Calculated properties

| compound | space group | case | method | remark | volume [Å³/atom] | observed |
|---|---|---|---|---|---|---|
| Li2BaP2 | I4/mmm | - | PET-MAD-S 1.6 (machine-learned potential) | - | 19.9 | - |
| cubic NbAlMgSrO6 | F-43m | - | SevenNet-0 (machine-learned potential) | - | 11.7 | - |
| rhombohedral AuCaH3 | R3m | - | SG4 | - | 11.9 | - |
| ZB indium monophosphide | - | - | PET-MAD-S 1.6 (machine-learned potential) | - | 25.7 | volume = 25.03 Å³/atom (diffraction) |
| trigonal YCa2S3 | P-3m1 | uniaxially strained by -1.5% along [0001] | LDA | - | 20.8 | - |
| tetragonal Ir2SmGe2 | I4/mmm | - | HSE | - | 18.5 | - |
| rhombohedral Tl6Si5 | R-3c | - | r²SCAN | - | 25.8 | - |
| triclinic ZnMg5S2Se2Te2 | P1 | - | r2SCANh | - | 26.3 | - |
| ScYN2 | P4/nmm | - | LDA | - | 12.5 | - |
| tetragonal Al2CaSe4 | I422 | - | optB88-vdW | - | 25.4 | - |
| TaRu2RhAl2 | P4mm | - | optB88-vdW | - | 14.5 | - |
| tetragonal Li5PO | P4/mmm | - | MS0 | - | 10.7 | - |
| In3P2As | P63mc | - | PET-MAD-S 1.6+D3(BJ) (machine-learned potential) | - | 26.2 | - |
| trigonal AuBa2 | P-3m1 | - | PET-OMAD-S (machine-learned potential) | - | 47.7 | - |
| tetragonal AlInScZr | I4/mmm | - | vdW-DF3-opt2 | - | 20.3 | - |
| Hf2V2CN3 | Pmm2 | - | GGA-PBEsol | - | 10.2 | - |
| monoclinic Cd3N2 (cadmium nitride) | C2/m | - | r²SCAN | - | 15.1 | - |
| orthorhombic Ga3V2Ti | Cmmm | - | r²SCAN | - | 14.3 | - |
| tetragonal InAu2Pd | P4/mmm | - | LAK | - | 19.0 | - |
| orthorhombic CdAg2SiS2Se2 | Fmm2 | - | PET-OMat-S (machine-learned potential) | - | 24.6 | - |
| monoclinic Sn2Te2Se | C2/m | - | rVV10 | - | 31.2 | - |
| L12 Fe3Al | Pm-3m | - | GGA-PBEsol | - | 11.7 | - |
| tetragonal AlScN2 | P-4m2 | - | LDA | - | 12.0 | - |
| orthorhombic AlMg3 | Fmmm | - | MACE-MPA-0 (machine-learned potential) | - | 21.0 | - |
| monoclinic InGaRbCsO4 | P2/m | - | r²SCAN | - | 15.2 | - |
| orthorhombic Co2MnLu2 | Immm | - | r²SCAN | doubtful | 17.4 | - |
| rhombohedral PtTe | R3m | - | GGA-PBEsol | - | 22.1 | PtTe (P63/mmc): volume = 19.93 Å³/atom (diffraction) |
| rhombohedral ZrTe2 (zirconium(IV) telluride) | R-3m | - | r2SCAN+rVV10 | - | 32.1 | - |
| Y2ScIn2 | Immm | - | SevenNet-l3i5 (machine-learned potential) | doubtful: it relaxed to a cell whose proportions differ from the given one's by over 8% | 27.5 | - |
| cubic Cu2LiSi | Fm-3m | under an applied pressure of 10 GPa | LDA | - | 10.3 | Cu2LiSi (Fm-3m) at ambient pressure: volume = 12.04 Å³/atom (diffraction) |
| monoclinic SbS2 | C2/m | - | PBEsol+D3(BJ) | - | 20.9 | - |
| tetragonal Pt4GeSi | P4/mmm | - | HSE | - | 15.9 | - |